At the PBE level, the (010) face of orthorhombic WRuO4 (Cmmm) (10.2 Å film) shows a work function φ of 5.30 eV. According to PBE, the (0001) face of rhombohedral ordered W0.25Mo0.75 (R-3m) (5.4 Å film) has a work function φ of 4.07 eV. At the PBE level, Au(Cd) in cubic spinel cadmium indate (1 in 4) shows a lattice parameter a of 9.342 Å, a doped-site bond distance d_avg, averaged over the 4 nearest neighbours of 2.255 Å and a relative change in volume per atom of 0.346 %. At the r2SCAN level, Pb(Mo) in cubic molybdenum (Im-3m) (1 in 32) shows a density of states within about 0.4 eV of the Fermi energy of 0.571 states/eV per atom. At the PBE level, the (001) face of cubic ReSTe (F-43m) (5.1 Å film) shows a surface energy σ of 0.50 J m⁻². According to PBE, the (001) face of orthorhombic titanium dioxide (Pnma) (9.0 Å film) has a valence band maximum below the vacuum level of 6.61 eV. As measured, TiO2 (P42/mnm) has an ionisation energy of 7.36 eV (single crystal, (001) face, photoelectron spectroscopy). At the PBE level, the (001) face of pyrite-type platinum diphosphide (Pa-3) (5.7 Å film) shows a valence band maximum below the vacuum level of 5.39 eV. According to PBEsol, a (110) film of PdAsSe (about 9 Å thick, with Te for the outermost Se) has a theoretical electronic band gap of 0.00 eV. According to PBEsol, hexagonal VMo3N4 (P63/mmc) has an average volume per atom of 9.5 A^3/atom. At the r2SCAN level, v(Zr) (q = 0) in MgCu2-type ZrV2 (24-atom cell, Zr-rich) shows a ΔEf of 3.31 eV. According to optB88-vdW, the (001) face of orthorhombic calcium chloride (Pnnm) (6.2 Å film) has a theoretical electronic band gap of 4.84 eV. Experiment gives bulk CaCl2 (Pnnm) a band gap of 10.5 eV (single crystal, XPS and quantum yield). According to r2SCAN, the (010) face of gamma-aluminum hydride (7.4 Å film) has an electron affinity (EA) of 3.80 eV. According to LDA, FeRu3Zn2Ge2 (I4mm) has a total magnetic moment per atom of 0.28 μB per atom. At the PBEsol level, V(C) (q = 0) in 3C-silicon carbide (F-43m) (54-atom cell) shows a maximum local spin moment of 0.000 μB. At the PBEsol level, tetragonal Ta3Mo3N4 (P4mm) shows a lattice parameter a of 3.021 Å, a c-axis lattice parameter of 12.51 Å, a ρ_calc of 12.90 g/cm3, a mean nearest-neighbour distance of 2.157 Å and a minimum nearest-neighbour distance of 2.113 Å. According to PET-MAD-S 1.6 (machine-learned potential), the (110) face of CsCl-type rhodium aluminide (10.6 Å film) has a surface energy σ of 2.06 J m⁻². At the PBEsol level, a neutral Te vacancy (site 5 of 6) in a sheet of BiSb3Te6 (20-atom cell) shows a theoretical widest DOS gap near the Fermi level EF of 0.420 eV and a theoretical HOMO-LUMO gap of 0.420 eV. At the PBE level, Ni(Co) in cobalt triphosphide skutterudite (1 in 8) (remark: doubtful) shows a density of states within about 0.4 eV of the Fermi energy of 0.167 states/eV per atom. At the PET-MAD-S 1.6 (machine-learned potential) level, the (110) face of tetragonal LuScP2 (P4/mmm) (10.9 Å film) shows a surface energy σ of 0.90 J m⁻². According to r2SCAN, rhombohedral Sn4SeSO6 (R3m) has a ρ_calc of 5.606 g/cm3, a mean nearest-neighbour distance of 2.190 Å, a lattice parameter a of 6.791 Å, a c-axis lattice parameter of 15.17 Å, a mean S–neighbor distance (3 nearest neighbors) of 2.540 Å and a mean Se–neighbor distance (3 nearest neighbors) of 2.644 Å. At the PET-OMat-S (machine-learned potential) level, Al(In) (q = 0) (site 1 of 2) in monoclinic ordered In0.5Ga0.25Al0.25N (Cm) (32-atom cell, from the pure elements) shows a ΔEf of -2.71 eV. At the PBEsol level, the (001) face of tetragonal Ti2NbN3 (I4/mmm) (6.5 Å film) shows a work function φ of 3.05 eV. At the PBE level, a neutral Zn vacancy in MgZnO2 (R-3m) (32-atom cell) shows an average displacement of first-nearest-neighbor atoms away from the defect site of 0.109 Å and a maximum atomic displacement in the host lattice of 0.136 Å. At the PBEsol level, the (0001) surface of ScInO3 (R-3) (14.4 Å film) shows a surface energy σ of 1.23 J m⁻².